SnZrSrBaO<sub>6</sub> in #82
functional: MACE-MPA-0 (machine-learned potential)
volume: 15 Å³/atom

γ-GaSe in R3m, sheet, 4 layers
functional: HSE06@PBE
calculated band gap: 1.8 eV
experiment: GaSe (R3m): band gap = 2.3 eV (film, doped, 3 layers, 77 K, Scanning tunnelling spectroscopy)

HgCd<sub>4</sub>Te<sub>5</sub> in #44
functional: DFT-PBEsol
shear modulus (Hill average): 14.11 GPa
Young's modulus (Hill average): 37.95 GPa
Poisson's ratio (Hill average): 0.345
longitudinal speed of sound in a polycrystal: 3.098 km/s
transverse speed of sound in a polycrystal: 1.507 km/s

MoW<sub>3</sub>S<sub>8</sub> in #25, point defect P<sub>S</sub> (site 2 of 4), 6.25% P doping
functional: r2SCAN+D3(BJ)
lattice constant a: 3.183 Å
lattice constant b: 12.18 Å
lattice constant c: 5.510 Å
mean distance from the doped site to its 3 nearest neighbours: 2.407 Å
change in volume per atom: -0.744 %

beta-AlGaO3 in C2/m
functional: HSE06@PBE
calculated band gap: 4.8 eV
experiment: AlGaO3 (alloy, R-3c): band gap = 6.45 eV (film, XPS energy-loss onset)

SnSi<sub>2</sub>Ge<sub>3</sub> in #156, neutral point defect Sn<sub>Si</sub> (site 1 of 2), 24-site supercell, all Δμ = 0 relative to the elemental phases
functional: vdW-DF-C09
remark: doubtful: it includes the strain energy of another functional's geometry
defect formation energy: 0.2 eV

tetragonal WNiSr<sub>2</sub>O<sub>6</sub>, point defect Mo<sub>W</sub>, 1-in-4 replacement
functional: DFT-PBE
net spin moment of the cell: 8 μB
largest spin moment on one atom: 1.627 μB

TiHfSiGe in #6, (010)-oriented surface, t<sub>film</sub> = 12.9 Å
functional: DFT-PBEsol
mean distance to the nearest neighbour: 2.537 Å
distance between the film's outermost nuclei: 11.46 Å
shortest distance between two atoms: 2.443 Å

NaTlF<sub>2</sub> in #166, point defect Mn<sub>Na</sub>, 1-in-7 replacement
functional: PBEsol+U
remark: doubtful: the moment doesn't fit the electron count, so bands are partly filled on this k-mesh
net spin moment of the cell: 4.889 μB
largest spin moment on one atom: 4.652 μB

HfSnS2Se2 in Pm, sheet, 1 layer
functional: PBE+D3(BJ)
cleavage energy: 0.3 J/m2

SnSe<sub>2</sub>, ultrathin sheet
functional: rev-vdW-DF2
electron affinity: 5.6 eV

In<sub>4</sub>AuCo<sub>7</sub> in #10, point defect Al<sub>In</sub> (next to 1 Au, 10 Co and 3 In), 1-in-8 replacement
functional: DFT-PBEsol
substitution energy: -1.4 eV

In5P2As2Sb in Imm2
functional: MACE-MPA-0+D3(BJ) (machine-learned potential)
remark: without LO-TO splitting
top optical phonon: 315 cm-1

Ti<sub>3</sub>Zr<sub>2</sub>N<sub>5</sub> in #12, neutral point defect Zr<sub>Ti</sub> (site 1 of 2), 30 atoms per supercell
functional: DFT-r2SCAN
density of states within about 0.4 eV of the Fermi level: 0.391 states/eV per atom

Au<sub>2</sub>O<sub>3</sub> in #43, point defect N<sub>O</sub> (2-fold site), 16.7% N doping
functional: HSE06@PBE
calculated widest gap near the Fermi level: 2.210 eV
calculated gap between filled and empty levels: 2.210 eV
net spin moment of the cell: 1 μB
largest spin moment on one atom: 0.322 μB

AlGa<sub>2</sub>AsSb<sub>2</sub> in #156, point defect Sn<sub>Al</sub>, 1-in-4 replacement
functional: PET-OMAD-S (machine-learned potential)
substitution energy: 0.6 eV

CsFe2SiAs in I4mm, (100) surface, 5.5 Å film
functional: DFT-PBEsol
work function: 2.7 eV

Al<sub>5</sub>Ni<sub>2</sub> in #12, neutral point defect V<sub>Al</sub> (next to 8 Al and 5 Ni), 28 atoms per supercell
functional: TPSS
density of states within about 0.4 eV of the Fermi level: 0.357 states/eV per atom

InAu<sub>3</sub>, (100)-oriented film, roughly 7 Å in thickness, outermost Au sites occupied by Cd
functional: DFT-PBE
work function: 4.0 eV

CuAuSb<sub>2</sub> in #164, (10-10)-oriented surface, t<sub>film</sub> = 7.4 Å
functional: DFT-PBEsol
remark: doubtful
density of states within about 0.2 eV of the Fermi level: 0.290 states/eV per atom

WSSe in #160, ultrathin sheet, 2-layer
functional: HSEsol
remark: doubtful
electron affinity: 3.2 eV

ZrHfSi<sub>2</sub>S<sub>2</sub> in #74
functional: DFT-PBEsol
mean distance from Hf to its 9 nearest neighbours: 2.716 Å

As2Te3 in C2/m, O substituting for As (6-fold site), 25% O
functional: PBE+D3(BJ)
lattice constant a: 12.73 Å
lattice constant b: 4.144 Å
lattice constant c: 9.738 Å
mean distance from the doped site to its 6 nearest neighbours: 2.792 Å
change in volume per atom: -7.566 %

α-quartz GeO2 in P3221
functional: DFT-PBEsol
energy of formation: -1.7 eV/atom
experiment: formation enthalpy = -550 kJ/mol (298 K, thermochemical tables)

Bi<sub>2</sub>Sn<sub>4</sub>Se<sub>7</sub> in #12, point defect Sb<sub>Sn</sub> (site 2 of 2), 12.5% Sb doping
functional: DFT-r2SCAN
density of states within about 0.4 eV of the Fermi level: 0.157 states/eV per atom

NiPdGe<sub>2</sub> in #11
functional: DFT (LDA)
remark: doubtful: it includes the strain energy of another functional's geometry
energy of formation: -0.4 eV/atom

Au in #139, point defect Li<sub>Au</sub>, doped at 1 in 27, biaxially strained by +1.6% in the (001) plane
functional: DFT-PBE
remark: doubtful: the k-mesh, or the interpolation on it, may be too coarse
density of states within about 0.4 eV of the Fermi level: 0.265 states/eV per atom

SiGe3S4Se4 in P1, neutral S vacancy (site 4 of 4), 36-atom cell
functional: vdW-DF2
calculated widest gap near the Fermi level: 1.041 eV
calculated gap between filled and empty levels: 1.041 eV

GaScY<sub>6</sub>N<sub>8</sub> in #12, neutral point defect Ga<sub>Y</sub> (site 3 of 3), 32 atoms per supercell
functional: DFT-PBEsol
calculated widest gap near the Fermi level: 0.583 eV
calculated gap between filled and empty levels: 0.583 eV

WZrC in #156
functional: LAK
density of states within about 0.4 eV of the Fermi level: 0.365 states/eV per atom

SnTiS<sub>2</sub>Se<sub>2</sub> in #10, ultrathin sheet, 2-layer
functional: PBE+D3(BJ)
work function: 5.9 eV

NiCoSi<sub>4</sub> in #59, point defect Sb<sub>Si</sub> (10-fold site), 1-in-16 replacement
functional: DFT-PBEsol
lattice constant a: 3.816 Å
lattice constant b: 5.378 Å
lattice constant c: 7.666 Å
mean distance from the doped site to its 10 nearest neighbours: 2.634 Å
change in volume per atom: 3.683 %